DFT results

Formula, Symmetry, System, lab value, Theory, Remark, Result
AlCuSSe, Cc, -, -, DFT-PBEsol, -, static εr 9.5
Cu₂GeS₃, Imm2, under uniaxial strain of +1.2% in the [001] direction, -, DFT-PBEsol, without LO-TO splitting, highest Γ-point phonon frequency 386 1/cm
L21 SnCo₂Sc, -, -, "ordered moment 0.55 μB (for Co, magnetization at 5 K)", r2SCAN+SOC, -, density of electronic states g(E) within roughly 0.2 eV on either side of the Fermi level 0.427 states/eV per atom; maximum atom-resolved spin moment 0.894 μ_B; maximum magnitude of the site-projected orbital moment 0.027 μ_B
Al₂Ga₂N₃As, P3m1, under an applied pressure of 10 GPa, -, DFT-PBEsol, without LO-TO splitting, highest Γ-point phonon frequency 713 1/cm
Mg4ZnO5, I4/m, -, -, DFT (LDA), -, effective mass of electrons 0.33 m₀
ZnSiN₂, R3̄m, -, -, mBJ, -, computed minimum direct band gap 4.063 eV
Heusler MnCo2Si, Fm-3m, +4.5% biaxial strain in the (110) plane, -, DFT-r2SCAN, -, minimum optical phonon frequency ω_min at the Γ point (imaginary modes negative) 227.2 1/cm
IrTa, Cmcm, -, -, PBEsol+SOC, doubtful: it includes the strain energy of another functional's geometry, total-energy difference E − E_P4/mmm 26.93 meV atom⁻¹
VZrAs₂, P6₃mc, -, -, PBEsol+DMFT, not the ground state, maximum dynamically screened moment of a d shell in the paramagnetic state 2.122 μ_B; maximum equal-time d-shell moment 2.628 μ_B
AsNO, I212121, -, -, DFT-r2SCAN, -, bulk modulus B 45 GPa
Hg₃CdTeSe₃, Cm, -, -, DFT-HSE06, -, computed energy band gap 0.21 eV
CuPt₂B, P3̄m1, -, -, DFT-PBEsol, -, direction-averaged resistivity scaling figure of merit (ρ0λ) 15.23 10⁻¹⁶ Ω m²; in-plane ρλ product 18.62 10⁻¹⁶ Ω m²; ρλ along the c-axis 11.17 10⁻¹⁶ Ω m²; Voigt-Reuss-Hill Poisson ratio ν_VRH 0.406; isotropic aggregate VP 4.147 km s⁻¹; transverse wave speed cT in a polycrystalline solid 1.653 km s⁻¹
SnZr₂N, R3m, -, -, LDA+SOC, -, density of electronic states g(E) within roughly 0.2 eV on either side of the Fermi level 0.404 states/eV per atom; Fermi velocity averaged over the Fermi surface 5.951 10⁵ m/s
Ga5Al2SbAs6, R3m, "+3% uniaxial strain along [11-20], other dimensions held", -, MACE-MPA-0 (machine-learned potential), -, ΔE vs. the undeformed cell 7.205 meV atom⁻¹; uniaxial normal stress (compression negative) 3.040 GPa
GaAlS₅, I4̄, -, -, DFT-PBEsol, doubtful, harmonic average of the effective mass of holes over crystal directions 0.770 m₀
Al₅CuZr, P4/mmm, -, -, DFT-PBEsol, -, density of electronic states g(E) within roughly 0.2 eV on either side of the Fermi level 0.470 states/eV per atom; polycrystalline shear modulus in the Voigt-Reuss-Hill approximation 49.72 GPa; Hill-averaged Young's modulus 128.7 GPa; elastic constant C11 190.1 GPa; elastic constant C12 39.08 GPa; elastic constant C13 88.84 GPa